Calculated properties

zinc-blende aluminium nitride, at 16 GPa by r2SCAN → a-axis length 4.272 Å, density 3.493 g/cm^3, ⟨d<sub>NN</sub>⟩ 1.850 Å, shortest N nearest-neighbour distance 1.850 Å, distance from nitrogen to the furthest atom in its first coordination sphere 1.850 Å, volumetric change -6.413 % [experiment: AlN (hexagonal, P63mc) at ambient pressure: density = 3.28 g/cm³; AlN (zincblende, F-43m) at ambient pressure: a = 4.38 Å (metastable polytype)]
Y<sub>3</sub>Pd<sub>2</sub>Cu intermetallic (P4/mmm) by r2SCAN → ρ<sub>ph</sub>(300 K) in the ab plane 16.54 μΩ cm, phonon-limited resistivity along the c axis at 300 K 27.02 μΩ cm, electron-phonon coupling constant λ 0.399, electron mean free path at 300 K 6.796 nm
NaCdBi intermetallic (F-43m) by r2SCAN → formation energy from the elements -0.3 eV per atom
ordered Hf<sub>1.5</sub>Ti<sub>0.5</sub>CGe (P3m1) by r2SCAN → ρ<sub>ph</sub>(300 K) in the ab plane 25.85 μΩ cm, phonon-limited resistivity along the c axis at 300 K 34.87 μΩ cm, electron-phonon coupling constant λ 0.560, electron mean free path at 300 K 5.437 nm
RuPdCuGa intermetallic (Pmmm) by HISS → density of electronic states g(E) within roughly 0.2 eV on either side of the Fermi level 0.387 states/eV per atom, mean carrier speed at the Fermi energy 4.269 10⁵ m/s
rubidium gold iodide Rb<sub>3</sub>AuI<sub>2</sub> (I4/mmm) by r2SCAN-L (remark: doubtful) → directionally averaged hole effective mass (harmonic mean) 2.116 mₑ
ordered Cd<sub>0.5</sub>Mg<sub>0.5</sub>S<sub>0.25</sub>Te<sub>0.75</sub> (Amm2) by PBEsol (remark: doubtful) → average high-frequency dielectric constant 6.696, directionally averaged long-wavelength refractive index 2.588
Zn<sub>3</sub>Ga<sub>5</sub> intermetallic (R-3m) by MACE-MPA-0 (machine-learned potential) → formation energy from the elements 0.0 eV per atom
Ti<sub>4</sub>RuPd intermetallic (P4/mmm), -1% biaxial strain in the (001) plane by r2SCAN → a-axis length 3.048 Å, cell parameter along the c axis 9.916 Å, density 7.192 g/cm^3, ⟨d<sub>NN</sub>⟩ 2.682 Å, shortest Ru nearest-neighbour distance 2.641 Å, distance from ruthenium to the furthest atom in its first coordination sphere 2.641 Å
ordered RbMg<sub>0.5</sub>Cd<sub>0.5</sub>F<sub>3</sub> (Fm-3m) by r2SCAN → m<sub>e</sub>* 0.54 mₑ
BaSrTe2 (R-3m), +1.5% uniaxial strain along [11-20] by r2SCAN → calculated smallest valence-to-conduction band gap at the same k-point 2.537 eV
KHBr<sub>2</sub> (C2/c) by r2SCAN → atomic volume 31 A^3/atom
niobium molybdenum silicide NbMoSi<sub>2</sub> (Imm2) by PBEsol → formation energy from the elements -0.3 eV per atom
cubic titanium disulphide by r2SCANh → calculated smallest valence-to-conduction band gap at the same k-point 0.284 eV
In5P4As (Imm2) by LDA → m<sub>e</sub>* 0.03 mₑ
SrSnP<sub>2</sub>O<sub>8</sub> (C2/m) by r2SCAN+D3(BJ) → formation energy from the elements -2.6 eV per atom
tantalum niobium hafnium nitride TaNb<sub>2</sub>HfN<sub>4</sub> (Pmm2) by PBEsol → atomic volume 11 A^3/atom
Zn<sub>4</sub>LaCd intermetallic (P4/mmm) by HSE06 → atomic volume 20 A^3/atom
Sc<sub>3</sub>HgGa<sub>2</sub> intermetallic (P4/mmm) by HSEsol → density of electronic states g(E) within roughly 0.2 eV on either side of the Fermi level 0.374 states/eV per atom
Sn2PdTeS4Se (P1) by LDA → directionally averaged hole effective mass (harmonic mean) 0.423 mₑ
VSTe (P3m1) by rVV10 (remark: without LO-TO splitting) → highest Γ-point phonon frequency 302 cm-1
Nb<sub>3</sub>S<sub>5</sub>Te (Cm) by mBEEF → density of electronic states g(E) within roughly 0.2 eV on either side of the Fermi level 0.959 states/eV per atom
CdPb3Sn2S6 (Pm) by PBEsol → atomic volume 24 A^3/atom
ScRhAu<sub>2</sub> intermetallic (I4/mmm) by HSE06 (remark: doubtful: it includes the strain energy of another functional's geometry) → formation energy from the elements -0.7 eV per atom
rhombohedral yttrium oxide fluoride by HSE06 → atomic volume 13 A^3/atom [experiment: volume = 13.10 Å³/atom (diffraction)]
ordered Ta<sub>0.5</sub>Nb<sub>0.5</sub>AsO<sub>5</sub> (Amm2) by r2SCAN+D3(BJ) → atomic volume 15 A^3/atom
Ge6SiC (R3m), +1% uniaxial strain along [0001] by r2SCAN → density of electronic states g(E) within roughly 0.2 eV on either side of the Fermi level 0.059 states/eV per atom, strain energy per atom 1.130 meV per atom, uniaxial tensile stress (negative in compression) 1.861 GPa
CuAg2In (I4/mmm) by HISS → calculated energy gap 0.0 eV
HfNi2Ga (Fm-3m), on the lattice of TiNi2Ga by HSEsol (remark: doubtful: the cells may be in different spin or electronic states, so their differences needn't come from the stated change) → net magnetic moment μ 0.1 μ_B/atom
Ru<sub>2</sub>IrAg intermetallic (Pmmm) by r2SCAN → atomic volume 15 A^3/atom
Al2TeSSe (Cc) by r2SCAN → ε(0) 7
NOClF<sub>4</sub> (I4cm), at 4.5 GPa by DSH → calculated energy gap 6.5 eV